Computed values

Calculations on AsCsI2Sr2 [P-6m2, #187] with PET-OMAD-S (machine-learned potential) yield an E_f of -1.45 eV per atom. Calculations on Ba3O9SnTi2 [P4/mmm, #123] with PBE yield an E_f of -2.76 eV per atom. Calculations on Pb3Y5 [P63/mcm, #193] with WC (remark: doubtful: it includes the strain energy of another functional's geometry) yield an E_f of -0.65 eV per atom. Measurements on it find a formation enthalpy of -518.4 kJ/mol (high-temperature direct synthesis calorimetry). Calculations on AgOScSe [Pmm2, #25] with LDA (remark: doubtful: it includes the strain energy of another functional's geometry) yield an E_f of -1.28 eV per atom. Calculations on As2In3Sb [Cm, #8] with PBEsol yield an E_f of -0.14 eV per atom. With PET-OMat-S (machine-learned potential), we obtain for Co4HfVSi4 [Cmmm] an E_f of -0.55 eV per atom. Calculations on RuSiV [F-43m, #216] with r2SCAN (remark: doubtful: it includes the strain energy of another functional's geometry) yield an E_f of -0.30 eV per atom. Calculations on CHf3N2 [I4/mmm, #139] with r²SCAN+rVV10 (remark: doubtful: it includes the strain energy of another functional's geometry) yield an E_f of -1.83 eV per atom. Calculations on Al2COs6 [P4/mmm, #123] with r2SCAN (remark: doubtful: it includes the strain energy of another functional's geometry) yield an E_f of 0.25 eV per atom. With optB88-vdW, we obtain for 1T-TaSe2 [P-3m1] an E_f of -0.83 eV per atom. Calculations on Ga3Al3P5Sb [P3m1] with PET-OMat-S (machine-learned potential) yield an E_f of -0.40 eV per atom. With PW91, we obtain for Cl3PSc2 [P4/mmm, #123] an E_f of -1.69 eV per atom. Calculations on GeRu6Si [R-3m, #166] with LDA yield an E_f of 0.09 eV per atom. With LAK, we obtain for Hf2ZrC3 [Immm] (remark: doubtful: it includes the strain energy of another functional's geometry) an E_f of -1.02 eV per atom. Calculations on Cu4In3GaO8 [P2/m] with PBE (remark: doubtful: it includes the strain energy of another functional's geometry) yield an E_f of -1.09 eV per atom. With PBEsol, we obtain for As2NbP2Ta [Cm, #8] an E_f of -0.66 eV per atom. With MS2, we obtain for LaNbO4 [P-4m2] (remark: doubtful: it includes the strain energy of another functional's geometry) an E_f of -2.87 eV per atom. Calculations on C4Hf5Ta [P-3m1, #164] with MACE-MPA-0 (machine-learned potential) yield an E_f of -0.70 eV per atom. Calculations on tetragonal silicon disulfide with SevenNet-l3i5 (machine-learned potential) yield an E_f of -0.64 eV per atom. Measurements on SiS2 (Ibam) find a formation enthalpy of -250 kJ/mol, or -0.88 eV/atom (298 K, thermochemical tables). Calculations on SnO2 [P63/mmc] with r²SCAN+D3(BJ) (remark: doubtful: it includes the strain energy of another functional's geometry) yield an E_f of -1.37 eV per atom. When SnO2 (rutile, P42/mnm) is measured, the formation enthalpy is -138.8 kcal/mol. Calculations on barium plumbate [Imma, #74] with PBE+D3(BJ) (remark: doubtful: it includes the strain energy of another functional's geometry) yield an E_f of -1.80 eV per atom. Calculations on LiNaO6Ta2 [R3, #146] with PBE yield an E_f of -2.68 eV per atom. Calculations on AsIn3P2 [P3m1, #156] with LDA yield an E_f of -0.21 eV per atom. Calculations on tetragonal potassium hexachlorostannate(IV) with PBE (remark: doubtful: it includes the strain energy of another functional's geometry) yield an E_f of -1.49 eV per atom. Experimentally, K2SnCl6 (Fm-3m) has a formation enthalpy of -362.9 kcal/mol, or -1.749 eV/atom (single crystal).